At the AM05 level, tetragonal MgLa$_{2}$GaN [P4/mmm] shows a ΔH$_{f}$ of -0.79 eV/atom.
At the GGA-PBEsol level, CaAl2Ge2 [C2/m] shows a volume per atom of 21.1 Å³/atom. In experiments on CaAl2Ge2 (P-3m1), the volume is 21.68 Å³/atom (293 K, diffraction).
At the r²SCAN-L level, tetragonal Sc$_{3}$AgAl$_{2}$ [P4/mmm] (at the lattice parameters of Sc$_{3}$CuAl$_{2}$) shows a DOS near E$_{F}$ (about ±0.2 eV) of 0.620 states/eV per atom.
At the MS-B86bl level, CuGeF6 [P-1] (-1.5% biaxial strain in the (001) plane, other dimensions held) shows a total magnetic moment per atom of 0.12 μB per atom.
At the r²SCAN level, rhombohedral CaCu$_{4}$As$_{2}$ [R$\bar{3}$m] (applied [0001]–[1$\bar{1}$00] shear of +2.25%) (remark: without LO-TO splitting) shows a highest Γ-point phonon frequency of 217 cm⁻¹.
At the PET-MAD-S 1.6 (machine-learned potential) level, orthorhombic CaHN [Pnma] shows a ΔH$_{f}$ of -0.92 eV/atom.
According to HSE, orthorhombic RuAl$_{7}$ [Pmmm] has a ΔH$_{f}$ of -0.22 eV/atom.
At the GGA-PBEsol level, rhombohedral AuCd [R$\bar{3}$m] shows a compression modulus of 119 GPa.
At the GGA-PBEsol level, rhombohedral CuBiS$_{2}$ [R$\bar{3}$m] shows an ε$_{s}$ of 29.2.
At the TM level, tetragonal Co$_{2}$FeGa [P4/mmm] shows a total magnetic moment per atom of 1.24 μB per atom. Experiment gives Co2FeGa (Fm-3m) a saturation moment per atom of 1.292 μB.
According to HISS+SOC, Cs2AgAuTiS4 [C222] (at 1 GPa) has a theoretical E$_{g}$^dir of 3.050 eV.
According to SevenNet-0 (machine-learned potential), La2Pd2PSbO2 [P4mm] (remark: doubtful: it relaxed to a cell whose proportions differ from the given one's by over 8%) has a ΔH$_{f}$ of -1.87 eV/atom.